Calculated properties

When FeGe3Ir4Sr2 (P-4m2, tetragonal) (+0.75% uniaxial deformation along [110]) is calculated with DFT (r2SCAN), the electronic DOS in a window of about ±0.2 eV centered on the Fermi energy is 0.491 states/eV per atom, the spin polarisation near the Fermi level is -29.59 %, the maximum site-projected spin moment is 3.242 μ_B, the strain energy per atom is 0.512 meV atom⁻¹ and the uniaxial stress σ (positive in tension) is 1.142 GPa. We ran DFT (r2SCAN) on FeIn2Yb (Cmcm, orthorhombic) (remark: doubtful) and found that its formation enthalpy is -0.19 eV atom⁻¹. We ran LAK on Cu5S7Sn2 (C2, monoclinic) and found that its electronic DOS in a window of about ±0.4 eV centered on the Fermi energy is 0.395 states/eV per atom. We ran DFT-PBEsol on TaNbV2O6 (R3) (no spin) and found that its average volume per atom is 10.4 Å^3/atom. When C20H19NO4 (P-1, triclinic) is calculated with rVV10, the calculated smallest direct gap is 1.921 eV. We ran r2SCAN+SOC on CoNi2Si4V2 (P3m1, trigonal) and found that its net spin moment is 0.17 μB/atom. We ran DFT-PBEsol on Al2CoFeMn2Ni2 (P-4m2, tetragonal) and found that its average volume per atom is 11.4 Å^3/atom. We ran Stillinger-Weber (force field) on Cd7HgSe7Te (P3m1, trigonal) and found that its shear modulus (VRH average) is 27.17 GPa, its VRH-averaged elastic modulus E is 69.23 GPa, its elastic constant C11 is 88.01 GPa, its elastic constant C12 is 33.59 GPa, its elastic constant C13 is 30.54 GPa and its elastic constant C33 is 94.55 GPa. When ordered Hf0.75Zr0.25O2 (Amm2, orthorhombic) (biaxially strained by +2% in the (001) plane) is calculated with TM, the average volume per atom is 11.4 Å^3/atom. We ran DFT-PBEsol on BaPtSi3 (I4mm) (-4.5% biaxial strain in the (001) plane) (remark: without LO-TO splitting) and found that its highest phonon wavenumber at q = 0 (without LO–TO splitting) is 365 cm-1. When CeAu2Si2 (I4/mmm) is calculated with hybrid DFT (HSE06), the electronic DOS in a window of about ±0.2 eV centered on the Fermi energy is 0.786 states/eV per atom, the spin polarisation near the Fermi level is 73.33 % and the maximum site-projected spin moment is 0.946 μ_B. Experiment gives it an ordered moment of 1.29 μB (for Ce, 5 K, ordered moment of the A-type antiferromagnet). We ran DFT (r2SCAN) on K2SnBr6 (potassium hexabromostannate) (I4/m, tetragonal) (lattice parameters set to K2GeBr6 values) and found that its photon energy at which the absorption coefficient reaches 10 μm⁻¹ is 2.912 eV, its optical reflectance for 589 nm light is 13.43 %, its n at 589 nm is 2.156, its k at 589 nm is 0.019, its n at 193 nm is 2.121 and its k at 193 nm is 0.814. We ran PET-MAD-S 1.6+D3(BJ) (machine-learned potential) on Bi2Te2ICl (P3m1) and found that its shear modulus (VRH average) is 11.53 GPa, its VRH-averaged elastic modulus E is 29.35 GPa, its elastic constant C11 is 44.56 GPa, its elastic constant C12 is 17.68 GPa, its elastic constant C13 is 13.30 GPa and its elastic constant C33 is 25.35 GPa. We ran PBEsol+DMFT on Fe2Pt7 (P-62m, hexagonal) and found that its maximum dynamically screened moment of a d shell in the paramagnetic state is 2.839 μ_B and its largest equal-time local magnetic moment of any d shell is 2.978 μ_B. We ran PET-OMat-S (machine-learned potential) on BaCaFeN2 (C2/m, monoclinic) and found that its softest optical mode frequency at q = 0 (negative if unstable) is 82.52 cm-1. When Li2PdSr (Cmcm, orthorhombic) is calculated with DFT (r2SCAN), the formation enthalpy is -0.32 eV atom⁻¹.